Simulation summary

* indium(III) antimonide [Cmcm, no. 63], at p = 1 GPa: PET-OMAD-S (machine-learned potential) volume 26.5 Å³/atom; vs measured: InSb (F-43m) at ambient pressure: volume = 33.85 Å³/atom (diffraction)
* Co4NiVS8 [R3m], +1% biaxial strain in the (0001) plane: MACE-MPA-0 (machine-learned potential) volume 15.0 Å³/atom
* C$_6$N$_6$O$_3$ [P2$_1$, no. 4], at p = 6 GPa: PET-OMAD-S+D3(BJ) (machine-learned potential) volume 10.0 Å³/atom
* Nb$_5$Ir [Cmmm, no. 65]: r2SCAN volume 17.2 Å³/atom
* MoPdPt [Cmmm, no. 65]: LDA volume 14.5 Å³/atom
* MgCd$_2$Zn$_3$S$_6$ [P3m1, no. 156], biaxially strained by -1% in the (11-20) plane: HSE06 volume 21.9 Å³/atom
* In$_6$AlSb$_7$ [R3m, no. 160], under uniaxial strain of -0.75% in the [1-100] direction: BEEF-vdW volume 36.3 Å³/atom
* ruthenium metal [R-3m, no. 166]: r2SCAN volume 13.6 Å³/atom; vs measured: Ru (P63/mmc): volume = 13.55 Å³/atom (diffraction)
* Ga$_3$B$_3$As$_4$P$_2$ [P3m1, no. 156]: r2SCAN volume 17.3 Å³/atom
* Cs4K2SbP [P-6m2], +1% uniaxial strain along [0001]: HSE06 volume 47.3 Å³/atom
* SrPdP [P63/mmc]: vdW-DF-cx volume 21.8 Å³/atom
* K$_4$Na$_2$AsBi [P-6m2, no. 187]: WC volume 35.5 Å³/atom
* Lu$_2$Al$_3$P$_3$S$_3$ [Pmm2, no. 25]: N12 volume 24.2 Å³/atom
* C$_4$F$_{12}$O$_5$Sb$_2$ [C2/c, no. 15], at p = 4 GPa: PET-MAD-S 1.6+D3(BJ) (machine-learned potential) volume 11.4 Å³/atom; vs measured: C4F12O5Sb2 (C2/c) at ambient pressure: volume = 14.76 Å³/atom (diffraction)
* AgCO$_3$ [R-3c, no. 167]: MACE-MPA-0 (machine-learned potential) volume 12.0 Å³/atom
* K$_2$LaNb$_5$O$_{15}$ [P4/mbm, no. 127]: PBEsol volume 13.5 Å³/atom
* Sc$_2$In$_3$Ga$_2$N$_7$ [I4mm, no. 107]: PET-OMat-S (machine-learned potential) volume 11.8 Å³/atom
* Eu$_3$SnZnTe$_5$ [R3m, no. 160], at p = 2 GPa: r2SCAN volume 30.9 Å³/atom
* TiMoCo$_6$ [I4/mmm, no. 139]: PBEsol volume 11.0 Å³/atom
* DyPtSb [I-4m2], +1% uniaxial strain along [001]: PBEsol volume 23.4 Å³/atom
* Al$_4$CN$_2$O [I-42m, no. 121]: PBEsol volume 10.9 Å³/atom
* LiCd2AlTe4 [I-42m]: MACE-MPA-0+D3(BJ) (machine-learned potential) volume 31.9 Å³/atom
* GeP$_2$O$_6$F$_2$ [P-3, no. 147]: rev-vdW-DF2 volume 12.2 Å³/atom
* monoclinic barium bismuthate [C2/m, no. 12]: PBEsol volume 16.4 Å³/atom; vs measured: volume = 16.35 Å³/atom (diffraction)
* MgSnTe$_2$ [P4/nmm, no. 129]: r2SCAN volume 29.6 Å³/atom
* In$_3$Al$_2$N$_4$Sb [R3m, no. 160], at p = 3 GPa: PET-MAD-S 1.6 (machine-learned potential) volume 16.0 Å³/atom
* In$_5$N$_2$Sb$_3$ [Imm2, no. 44]: PBEsol volume 23.0 Å³/atom
* silver dicyanamide [Pnma, no. 62], biaxially strained by -1.5% in the (001) plane: PBEsol volume 15.0 Å³/atom; vs measured: unstrained AgC2N3 (Pnma): volume = 14.53 Å³/atom (diffraction)
* C16H8O3 [P212121]: r2SCAN+rVV10 volume 9.7 Å³/atom
* chromium dioxide [R3m, no. 160]: vdW-DF-cx volume 9.4 Å³/atom; vs measured: CrO2 (P42/mnm): volume = 9.50 Å³/atom (diffraction)
* Co$_4$AgIr [P4/mmm, no. 123]: PBEsol volume 12.1 Å³/atom
* magnesium orthotitanate [Imma, no. 74], at p = 16 GPa: rigid-ion Morse (force field) volume 10.0 Å³/atom